First-principles data

- ordered Ba0.5Sr0.5GeO3 in #123: rigid-ion Morse (force field) bulk modulus 194 GPa
- CuInAsCl in #24, -1% equibiaxial strain in (100): DFT-PBEsol (remark: doubtful) density of states within about 0.2 eV of the Fermi level 0.017 states/eV per atom
- ordered MoS0.5Se1.5, nanosheet: PBE0@PBE calculated smallest direct gap 2.588 eV
- V3Sb2Se3 in #189, uniaxially strained by +1.2% along [0001]: DFT-PBEsol density of states within about 0.2 eV of the Fermi level 0.775 states/eV per atom, spin polarisation near the Fermi level 54.15 %, largest spin moment on one atom 1.221 μB, energy relative to the unstrained cell 0.582 meV/atom, uniaxial stress, positive in tension 0.777 GPa
- KScHf2O6 in Pmm2: DFT-r2SCAN mean electron mass 0.97 m_e
- Ni3Cu3Sn2 in #166: MACE-MPA-0 (machine-learned potential) energy of formation -0.1 eV/atom
- Cr2Te3 in P-31c, +3% biaxial strain in the (0001) plane: DFT-PBEsol net moment 1.2 μB/atom; vs experiment: unstrained Cr2Te3 (P-31c): net moment 0.8 μB/atom (from magnetisation measurements)
- ordered W0.75Mo0.25SeTe in #25: PET-MAD-S 1.6+D3(BJ) (machine-learned potential) bulk modulus 36 GPa
- Cd3Ti in #225, external pressure of 8 GPa: PET-MAD-S 1.6 (machine-learned potential) volume 18 Å³/atom
- Na6PtV2F18 in #1: PBE+U lattice constant a 5.200 Å, lattice constant b 9.388 Å, lattice constant c 9.410 Å
- SnGe5N8 in R-3m: rev-vdW-DF2 (remark: doubtful) hole mass (harmonic mean over directions) 0.848 m_e
- ordered PbSe0.4Te0.6 in #12, -1% equibiaxial strain in (001): MACE-MPA-0 (machine-learned potential) energy relative to the unstrained cell 1.634 meV/atom, mean in-plane stress, positive in tension -0.793 GPa
- Se in P3121: DFT-PBEsol mean electron mass 0.08 m_e
- NaCl-type GaTe: PBE+D3(BJ) volume 24 Å³/atom; vs experiment: GaTe (C2/m): volume 29.94 Å³/atom (diffraction)
- ordered Mg0.75Cd0.125Zn0.125O in #123, uniaxially strained by -2% along [001]: DFT-PBEsol volume 10 Å³/atom
- TiO2 in P6422: DFT-PBEsol calculated band gap 3.4 eV; vs experiment: TiO2 (TiO2(B)): band gap 3.0 eV (n-type)
- MnCrAl2 in #225: DFT-PBE density of states within about 0.2 eV of the Fermi level 0.535 states/eV per atom, mean Fermi velocity 3.840 10⁵ m/s, spin polarisation near the Fermi level -57.15 %, largest spin moment on one atom 2.174 μB
- Hg3S2Se in C2: PBE+D3 mean electron mass 0.66 m_e
- ordered In0.5Ga0.5S, nanosheet: DFT (LDA) (remark: doubtful) ionization energy 6.4 eV
- MoGeC2 in #156: PET-OMAD-S (machine-learned potential) shear modulus (Hill average) 43.17 GPa, Young's modulus (Hill average) 120.8 GPa, elastic constant C11 293.7 GPa, elastic constant C12 133.0 GPa, elastic constant C13 145.9 GPa, elastic constant C33 377.5 GPa
- ordered HgS0.4Se0.4Te0.2 in #119, ordered, space group Imm2, 57% unlike pairs: DFT-PBEsol volume 29 Å³/atom
- Ag2CuSn in #156, external pressure of 8 GPa: DFT (LDA) density of states within about 0.4 eV of the Fermi level 0.334 states/eV per atom
- GeS in R3m: DFT-PBE bulk modulus 38 GPa; vs experiment: GeS (alpha-SnS type, Pnma): bulk modulus 40.7 GPa
- In2AlSb3 in #20: SCAN (remark: doubtful: it includes the strain energy of another functional's geometry) energy of formation -0.2 eV/atom
- Fe5Pt3 in #229, using the Fe5Ni3 cell parameters: DFT-PBE density of states within about 0.2 eV of the Fermi level 1.266 states/eV per atom, spin polarisation near the Fermi level -66.80 %, largest spin moment on one atom 2.654 μB
- body-centered tetragonal In, external pressure of 8 GPa: DFT-PBE density of states within about 0.2 eV of the Fermi level 0.413 states/eV per atom, mean Fermi velocity 15.98 10⁵ m/s, Drude plasma energy (mean over directions) 11.33 eV, Drude plasma energy (in the basal plane) 11.12 eV, Drude plasma energy (along c) 11.74 eV, resistivity times mean free path, ρλ (mean over directions) 6.529 10⁻¹⁶ Ω m²; vs experiment: In (I4/mmm) at ambient pressure: plasma energy 10.9 eV (unrestricted Drude plus two-Lorentz fit)
- L12 Au3Pd: DFT-r2SCAN volume 17 Å³/atom
- WReSnSe6 in #8: DFT (LDA) density of states within about 0.2 eV of the Fermi level 0.341 states/eV per atom
- MoVS4 in #187, +1% equibiaxial strain in (0001): rev-vdW-DF2 calculated band gap 0.0 eV
- Pt4AgZnIn2 in #123: PW91 (remark: doubtful: it includes the strain energy of another functional's geometry) energy of formation -0.3 eV/atom
- cubic perovskite PbSnO3: vdW-DF bulk modulus 130 GPa
- ScN in P63/mmc, -0.75% biaxial strain in the (0001) plane: DFT (LDA) volume 13 Å³/atom; vs experiment: unstrained ScN (Fm-3m): volume 11.39 Å³/atom (diffraction)